First-principles data

r2SCAN+D3(BJ) gives a sheet of TeAsCl [P63mc] (1-layer slab) an orientationally averaged effective hole mass (harmonic average) of 0.859 m0.
PBEsol predicts that a MgCd2Hg2S5(1 0 0) slab [Imm2] (8.2 Å thin film) has an ionization potential (IP) of 5.82 eV.
optB88-vdW predicts that a neutral Ga vacancy defect (site 3 of 3) in Ga3Al5P8 [R3m] (48 atoms per supercell) (remark: doubtful: the moment doesn't fit the electron count, so bands are partly filled on this k-mesh) has a net μ_spin per cell of 0.750 μ_B and a largest local magnetic moment (spin contribution) of 0.234 μ_B.
HSE06 predicts that a BaPtAl2(0 0 1) slab [Cmcm] (7.3 Å thin film) (remark: doubtful: it includes the strain energy of another functional's geometry) has a surface energy per unit area of 1.01 J m-2.
HSE06 predicts that a Ti6MoCu(1 0 0) slab [I4/mmm] (10.7 Å thin film) has an electronic density of states near the Fermi level (within about 0.2 eV) of 0.739 states/eV per atom.
rVV10 gives a neutral Ta vacancy defect (next to 3 S and 3 Se) in TaMoSSe3 [P3m1] (48 atoms per supercell) an electronic density of states near the Fermi level (within about 0.4 eV) of 0.320 states/eV per atom.
r²SCAN predicts that the (101) surface of rutile SnO2 [P42/mnm] (5.3 Å film) has a calculated lowest direct bandgap of 1.443 eV. Experimentally, bulk SnO2 (P42/mnm) has a band gap of 3.6 eV (300 K, optical).
HSE06 predicts that a sheet of chromium sulfide chloride (CrSCl) [Pmmn] (2-layer) has an ionization potential (IP) of 7.41 eV.
HSE06+D3(BJ) predicts that Mo on the Nb site in NbSe2Cl2 [P-1] (1/6 substitution) has a calculated largest eigenvalue gap in the neighborhood of the Fermi level of 1.887 eV, a calculated energy separation between the highest filled and lowest empty states of 1.887 eV, a net μ_spin per cell of 1 μ_B and a largest local magnetic moment (spin contribution) of 0.996 μ_B.
PBEsol gives the (001) surface of SrIrIn2Ga2 [Pmma] (7.3 Å film) a work function φ of 3.17 eV.
r²SCAN predicts that Mg2PbGe3Sn2Se8 [C2/m] has a mean Pb–neighbor distance (6 nearest neighbors) of 2.995 Å and a mean Ge–neighbor distance (6 nearest neighbors) of 2.857 Å.
PBEsol gives a LuPb2(1 0 0) slab [I4/mmm] (9.6 Å thin film) a surface energy per unit area of 0.87 J m-2.
HSE06 predicts that a neutral La-on-Mg antisite in Mg2LaPt2 [P4/mmm] (30-atom cell, from the pure elements) (remark: doubtful: it includes the strain energy of another functional's geometry) has a formation energy E_f of 1.13 eV.
HSE03 predicts that a SrAl(11-20) slab [R-3m] (8.9 Å thin film) (remark: doubtful: it includes the strain energy of another functional's geometry) has a surface energy per unit area of 0.71 J m-2.
HSE06 predicts that a (101) film of PtAl4Ge (thickness ≈ 14 Å, indices referred to the ordered cell) has a calculated VBM–CBM gap of 0.00 eV.
r²SCAN gives a neutral Ga vacancy defect (9-fold site) in Rh2Ga5 [P-1] (Rh-rich case, periodic cell with 28 atoms) a formation energy E_f of 0.97 eV.
EV93 predicts that Al on the In site (next to 4 P) in In2Ga2P3As [Cm] (1/8 substitution) has a calculated largest eigenvalue gap in the neighborhood of the Fermi level of 1.073 eV and a calculated energy separation between the highest filled and lowest empty states of 1.073 eV.
r²SCAN predicts that a Cs3GaF6(11-20) slab [R-3] (6.7 Å thin film) has an ionization potential (IP) of 6.85 eV.
PBEsol predicts that an Ir8Cu(1 0 0) slab [I4/mmm] (12.1 Å thin film) has an electronic density of states near the Fermi level (within about 0.2 eV) of 1.358 states/eV per atom.
HSE12 predicts that the (11-20) surface of Tl2MnSnCl6 [R-3] (11.1 Å film) (remark: not the ground state; doubtful: the result may have an error that comes from the set-up or the analysis) has a largest local magnetic moment (spin contribution) of 4.582 μ_B.
r2SCAN+D3(BJ) gives Bi substituting for Se (site 3 of 5) in Hf2Sn2S3Se5 [P3m1] (1 in 15) (remark: doubtful: the moment doesn't fit the electron count, so bands are partly filled on this k-mesh) a net μ_spin per cell of 0.750 μ_B and a largest local magnetic moment (spin contribution) of 0.253 μ_B.
r²SCAN predicts that a neutral Sc vacancy defect (next to 2 Ag and 6 Al) in Sc4AgAl3 [Pmmm] (32 atoms per supercell) has an electronic density of states near the Fermi level (within about 0.4 eV) of 0.626 states/eV per atom.
HSE06 predicts that a ScHf2Si2(1 0 0) slab [P4/mbm] (10.5 Å thin film) has a work function φ of 3.65 eV.
r²SCAN gives Co substituting for Si (site 7 of 7) in Sn8Si7C [P1] (1 in 14) an electronic density of states near the Fermi level (within about 0.4 eV) of 0.215 states/eV per atom.